Ti3Sb [Fm-3m] by PBE -> cell volume per atom 17.6 Å^3/atom [expt.: Ti3Sb (Pm-3n): volume 17.76 Å³/atom (diffraction)]